Computed values

PbF3 (Fm-3m) | r2SCAN | atomic volume: 23 A^3/atom
In3Ga3PAs5 (R3) | rSCAN | atomic volume: 25 A^3/atom
Mn5Co (Cmmm) | MEAM (force field) | atomic volume: 12 A^3/atom
In3Se (C2/m) | r2SCAN | atomic volume: 27 A^3/atom
IrPt8 (I4/mmm) | r2SCAN | atomic volume: 15 A^3/atom
Zr4Rh4Sb3As (P-43m) | PET-MAD-S 1.6 (machine-learned potential) | atomic volume: 20 A^3/atom
K3BP2 (C2/c) | r2SCAN | atomic volume: 29 A^3/atom [measured: volume = 29.20 Å³/atom (diffraction)]
CuAgZnSnS4 (P21) | PBEsol | atomic volume: 21 A^3/atom
NbNi4 (Imma) | PBEsol | atomic volume: 12 A^3/atom
Hf2SnGeO8 (I-4m2) | HSE06 | atomic volume: 12 A^3/atom
B19 TiPd | r2SCAN | atomic volume: 15 A^3/atom [measured: TiPd (Pm-3m): volume = 16.08 Å³/atom (diffraction)]
LaTa2Fe3 (P4/mmm) | PBEsol | atomic volume: 16 A^3/atom
Nb2WGe2 (P4/mbm) | MACE-MPA-0 (machine-learned potential) | atomic volume: 16 A^3/atom
MgAg8In2 (C2/m) | SevenNet-0 (machine-learned potential) | atomic volume: 19 A^3/atom
ScInAl (P-6m2) | LDA | atomic volume: 19 A^3/atom
Sb2H8IBr (P4mm) | vdW-DF-C09 | atomic volume: 15 A^3/atom
ZrW2CrMo2N6 (P312) | MS-PBEl | atomic volume: 10 A^3/atom
MoCu (P4/mmm) | PET-OMAD-S (machine-learned potential) | atomic volume: 13 A^3/atom
NbO-type WN | r2SCAN | atomic volume: 11 A^3/atom [measured: WN (P-6m2): volume = 10.23 Å³/atom (diffraction)]
NbCoC2 (P4/mmm) | WC | atomic volume: 10 A^3/atom
ZnGaNS (Pmc21) | vdW-DF-cx | atomic volume: 15 A^3/atom
Hf2Zr3SSe9 (Cm) | PET-MAD-S 1.6+D3(BJ) (machine-learned potential) | atomic volume: 25 A^3/atom
Zn2Hg2STe3 (Cm) | r2SCAN | atomic volume: 30 A^3/atom
Ge2Bi3SbTe8 (Pm) | rev-vdW-DF2 | atomic volume: 32 A^3/atom
BaCu2Te2 (Pnma) | MACE-MPA-0 (machine-learned potential) | atomic volume: 27 A^3/atom
SbH4Br (P4/nmm) | PET-OMAD-S+D3(BJ) (machine-learned potential) | atomic volume: 14 A^3/atom
Nb2CN (P-6m2) | r2SCAN | atomic volume: 11 A^3/atom
Zn3Cd5Hg2Se2Te8 (Pm) | PET-OMat-S (machine-learned potential) | atomic volume: 33 A^3/atom
Si4As3NO2 (P1) | PBEsol | atomic volume: 18 A^3/atom
CsAgS3 (C2/c) | r2SCAN | atomic volume: 29 A^3/atom
Fr2NaAsBr6 (Fm-3m) | PET-MAD-S 1.6+D3(BJ) (machine-learned potential) | atomic volume: 33 A^3/atom
Ni2Co4PdPt (Pm) | HSE06 (remark: doubtful) | atomic volume: 13 A^3/atom